DFT results

crystal & symmetry & system & experiment & method & remark & result \\
\hline
rock-salt zirconium carbide & Fm$\bar{3}$m & - & volume = 12.98 Å³/atom (298 K, diffraction) & r²SCAN & - & average volume per atom 13.1 A^3/atom \\
SnSi2Ge3 & P3m1 & (11-20) surface, 8.1 Å film, hydrogen-capped & - & GGA-PBEsol & - & electron affinity 3.42 eV \\
lonsdaleite (C) & P63/mmc & (10-11) surface, 16.4 Å film, hydrogen-capped & - & PBE+D3 & - & ionization potential (IP) 2.96 eV \\
baddeleyite-type hafnium oxide(001) surface & - & slab thickness = 10.3 Å & HfO2 (phase not stated): electron affinity = 2.5 eV & GGA-PBE & - & electron affinity 3.37 eV \\
tetragonal bismuth oxychloride & P4/nmm & two-dimensional crystal, 1L & - & MACE-MPA-0+D3(BJ) (machine-learned potential) & - & cleavage energy 0.41 J/m^2 \\
tetragonal KInTe$_2$(101) surface & I4/mcm & slab thickness = 8.5 Å & - & GGA-PBE & - & electron affinity 3.40 eV \\
orthorhombic TiTaAl$_6$ & Cmmm & substitutional Mo on the Ta site, sublattice concentration 1/4 & - & GGA-PBE & - & N(E) within ~0.4 eV of E$_F$ 0.311 states/eV per atom \\
GeAs & - & sheet & - & GGA-PBEsol & doubtful: it includes the strain energy of another functional's geometry & heat of formation 0.02 eV/atom \\
In3AlP4 & P3m1 & (11-20) surface, 6.1 Å film & In3AlP4 (alloy, P63mc): band gap = 2.05 eV (nanostructure, 300 K, cathodoluminescence) & HSE06@PBE & - & calculated smallest valence-to-conduction band gap at the same k-point 1.893 eV \\
trigonal ScIn$_4$GaN$_6$ & P3m1 & substitutional Sn on the In site (site 2 of 4), sublattice concentration 1/12 & - & PET-MAD-S 1.6 (machine-learned potential) & - & ΔE$_{sub}$ -0.31 eV \\
hexagonal ordered In$_{0.5}$Ga$_{0.5}$Te & P$\bar{6}$m2 & substitutional P on the Te site (next to 3 Ga), sublattice concentration 1/16 & - & PBE+D3 & doubtful: it includes the strain energy of another functional's geometry & ΔE$_{sub}$ 0.79 eV \\
HfZrCu & I4mm & - & - & PET-MAD-S 1.6 (machine-learned potential) & - & heat of formation -0.14 eV/atom \\
Al5InN6 & P31m & (10-10) surface, 9.6 Å film & - & r²SCAN & - & calculated band gap E$_g$ 2.83 eV \\
Ti3Mo3Al2C4 & P3m1 & - & - & r²SCAN & - & heat of formation -0.66 eV/atom \\
monoclinic Bi$_2$Sb$_2$SeTe$_5$ & C2/m & two-dimensional crystal, 1L & - & HSE06@PBE & - & ionization potential (IP) 5.37 eV \\
D019 MoCo$_3$(10$\bar{1}$0) surface & P6$_3$/mmc & slab thickness = 8.8 Å & - & r2SCAN+rVV10 & doubtful & N(E) within ~0.2 eV of E$_F$ 0.829 states/eV per atom; spin polarization P close to the Fermi level -19.74 %; maximum local spin moment 1.813 μB \\
hexagonal CSi$_5$ & P$\bar{6}$m2 & neutral Si antisite on the C site, 36-atom simulation cell & - & WC & - & N(E) within ~0.4 eV of E$_F$ 0.127 states/eV per atom \\
monoclinic In$_2$GaAl$_2$As$_5$(010) surface & Cm & slab thickness = 8.4 Å & - & PET-MAD-S 1.6 (machine-learned potential) & - & E$_{surf}$ 0.67 J/m^2 \\
wurtzite AlAs & P63mc & (10-10) surface, 3.5 Å film & - & GGA-PBE & - & mean distance to the closest neighbouring atom 2.424 Å; geometric slab thickness excluding atomic radii 1.764 Å; shortest interatomic contact 2.424 Å \\
orthorhombic NbW$_3$C$_4$(100) surface & Imm2 & slab thickness = 5.9 Å & - & GGA-PBE & - & workfunction 4.34 eV \\
Li2MgBi & P4/mmm & - & - & RPBE & - & N(E) within ~0.4 eV of E$_F$ 0.261 states/eV per atom \\
tetragonal MgSn$_3$O$_4$ & I4mm & - & - & PBE+D3(BJ) & doubtful & reciprocal of the direction-averaged inverse hole effective mass 1.176 m0 \\
orthorhombic La$_2$YS$_3$ & Immm & - & - & PET-OMAD-S (machine-learned potential) & - & transverse acoustic velocity v$_T$ in polycrystalline form 2.373 km s⁻¹; θ$_D$ from elastic constants 279.1 K \\
A-type scandium oxide(0001) surface & - & slab thickness = 22.2 Å & - & HSE & - & ionization potential (IP) 7.90 eV \\